Simulation summary

LDA predicts that MgZnO2 (P4/mmm) (+1% uniaxial strain along [110]) has a strain-induced change in total energy of 0.565 meV per atom and a σ$_{uniaxial}$ (tensile > 0) of 2.127 GPa.
mBEEF gives 4Ha-TaSe$_2$ (biaxial ε$_∥$ = -3%, (0001) plane) a theoretical band gap E$_g$ of 0.00 eV. Experiment gives unstrained TaSe2 (P63/mmc) a band gap of 0 eV (a metal, no gap).
SCAN0 gives tetragonal MgBeGe$_2$As$_4$ (I-4) a theoretical smallest valence-to-conduction band gap at the same k-point of 2.240 eV.
HSE predicts that monoclinic Ba$_2$SrAl$_2$O$_6$ (C2/m) has a theoretical band gap E$_g$ of 4.24 eV.
DD-r2SCANH gives KInSe2 (P-3m1) a theoretical band gap E$_g$ of 2.54 eV. In experiments on KInSe2 (C2/c), the band gap is 2.71 eV (film, UV/visible spectroscopy).
MS-B86bl gives ScRhNi2 (P4/mmm) a magnetization M of 0.25 μB per atom.
SevenNet-0 (machine-learned potential) gives Ta3Nb3Pt2 (R32) a lowest optical phonon frequency at Γ (imaginary shown as negative) of 68.25 cm^-1.
SevenNet-0 (machine-learned potential) predicts that monoclinic CdMgZnTe$_3$ (Cm) has a volume per atom of 33.3 A^3/atom.
HSE predicts that Ba2SrIn3Sn3H3 (R3) has a max. Γ phonon freq. (computed cell) of 1103 cm^-1 and a BaInSnH–SrInSnH mixing energy (P3m1 endmembers as reference) of 0.088 meV per atom.
r2SCAN+D3(BJ)-ATM gives Sr2Sc2O5 (C2/m) a heat of formation of -3.47 eV/atom.
HSE gives tetragonal Nb$_4$N$_5$ (I4/m) ((001) biaxial strain, ε$_∥$ = +1.6%, ε$_⊥$ = 0) a theoretical band gap E$_g$ of 0.00 eV.
HSE predicts that Na3Ca3AsSb2 (P-62m) has a theoretical density of 3.405 g/cm^3, an avg. NN distance r$_{NN}$ of 3.052 Å, a cell parameter a of 7.886 Å, a cell length c of 4.597 Å and an avg. distance from Ca to its 11 NNs of 3.471 Å.
GGA-PBEsol gives rhombohedral K$_4$CdN$_2$ (R-3m) (remark: doubtful) a harmonic average of the effective mass of holes over crystal directions of 3.626 m_e.
WC predicts that orthorhombic Mg$_3$HfTi$_2$Ir$_3$Al$_3$ (Imm2) (remark: doubtful: it includes the strain energy of another functional's geometry) has a heat of formation of -0.63 eV/atom.
PET-OMAD-S (machine-learned potential) gives Ca2MgBiAs (Cmc21) a VRH shear modulus G of 26.24 GPa, a Hill-averaged Young's modulus of 64.35 GPa, a Poisson's ratio (Voigt–Reuss–Hill average) of 0.226, a longitudinal wave speed c$_L$ in a polycrystal of 3.944 km s⁻¹, a transverse sound velocity v$_t$ of the polycrystalline aggregate of 2.346 km s⁻¹ and a Debye characteristic temperature from elastic data of 257.6 K.
GGA-PBEsol gives hexagonal RbVCl$_3$ (P6$_3$/mmc) (remark: not the ground state) a heat of formation of -1.56 eV/atom.
GGA-PBEsol predicts that orthorhombic PtPd$_3$Ge$_2$Si$_2$ (Amm2) (at the lattice parameters of PtNi$_3$Ge$_2$Si$_2$) has an EPC constant λ of 0.221 and an electron mean free path λ (300 K) of 18.03 nm.
HSE gives tetragonal MgIn$_2$Se$_4$ (I-42m) (biaxial ε$_∥$ = +0.8%, (110) plane) an ε$_⊥$ (normal to the (110) plane) of -0.306 %.
PET-OMAD-S (machine-learned potential) gives YZrAs2 (R-3m) a heat of formation of -1.40 eV/atom.
GGA-PBEsol gives tetragonal AuIn$_4$AlTe$_8$ (P-42m) a theoretical smallest valence-to-conduction band gap at the same k-point of 0.312 eV.
WC predicts that orthorhombic Ti$_4$RhCu (Cmmm) has a theoretical band gap E$_g$ of 0.00 eV.
TM predicts that Ti2GaN (R3m) has an average DOS within approximately ±0.2 eV of the Fermi level of 0.455 states/eV per atom and a ⟨v$_F$⟩ of 3.481 10⁵ m/s.
r²SCAN gives MnP-type NiSi (Pnma) (-3% uniaxial strain along [001]) a volume per atom of 11.8 A^3/atom. In experiments on unstrained NiSi (Pnma), the volume is 12.10 Å³/atom (diffraction).
r²SCAN predicts that trigonal KMgPCl$_6$ (P312) (biaxial ε$_∥$ = +2.4%, (10-10) plane) has a theoretical smallest valence-to-conduction band gap at the same k-point of 3.500 eV.